| Formula | Space group | Case | Method | Remark | Result | experimental value |
|---|---|---|---|---|---|---|
| K2ThIBr5 | Cm | - | HSE06+D3(BJ) | - | electron effective mass 1.43 m_e | - |
| CaGeTe2 | R-3m | at 1 GPa | HSE06 | - | calculated direct band gap 2.087 eV | - |
| AlTi₂Sb₃ | P4̄m2 | - | rSCAN | - | ΔEf -0.42 eV atom⁻¹ | - |
| WZrGe2 | P-6m2 | on the lattice of WTiGe2 | PBEsol | - | out-of-plane (c-axis) ρλ product 27.91 10⁻¹⁶ Ω m² | - |
| Zn₃Si₂GeP₆ | C2 | - | B3LYP | - | GH 56.01 GPa; Hill-averaged Young's modulus 136.1 GPa; frequency of the highest optical mode at Γ in the computed cell 481.6 cm⁻¹; E_mix (ref. ZnGeP₂ and ZnSiP₂, both P4̄m2) -0.509 meV per atom; ν_VRH 0.215; vL (polycrystal) 6.624 km/s | - |
| rock-salt rubidium iodide | - | - | PBEsol | - | vL (polycrystal) 2.233 km/s; aggregate shear-wave velocity VS 1.204 km/s; Debye temperature (elastic) 109.7 K | longitudinal speed of sound 2.24 km/s (298 K), transverse speed of sound 1.198 km/s (298 K), Debye temperature 103 K |
| Li2Ba2ZrS5 | C2/m | -0.5% biaxial strain in the (001) plane | r2SCAN | - | V/N 23.4 Å^3/atom | - |
| AgMo₃ | Immm | - | r2SCAN | - | total EPC strength λ 0.942; mean free path of electrons at 300 K 2.826 nm | - |
| Ga₂CuSc | R3̄m | - | HSE06 | - | density of states N(E) averaged over approximately EF ± 0.2 eV 0.297 states/eV per atom; mean carrier speed at the Fermi energy 8.193 10⁵ m/s | - |
| Cs₂H₂S | I4/mmm | - | PET-OMAD-S (machine-learned potential) | - | bulk modulus B0 18 GPa | - |
| ZnMgSi₂As₄ | Pc | - | LDA | - | hole effective mass (harmonic mean over directions) 0.228 m_e; E_mix (ref. MgSiAs₂ and ZnSiAs₂, both Pna21) 9.811 meV per atom | - |
| V2AlC MAX phase | P63/mmc | - | PET-MAD-S 1.6 (machine-learned potential) | without LO-TO splitting | highest phonon wavenumber at q = 0 (without LO–TO splitting) 699 cm⁻¹ | - |
| RbK3I4Br2Cl2 | P1 | - | r2SCAN | - | average high-frequency dielectric constant 3.192; n_avg (long-wavelength limit, mean over directions) 1.787 | - |
| TiSnO₃ | P2₁/m | - | TASK | - | hole effective mass (harmonic mean over directions) 1.163 m_e | - |
| Ru₂MoSi | P4/mmm | - | PBEsol | - | bulk modulus B0 297 GPa | - |
| PtRhMnSc | F4̄3m | - | HSE06 | - | single-crystal elastic constant C44 88.28 GPa; largest local magnetic moment (spin contribution) 4.383 μB; ν_VRH 0.377 | - |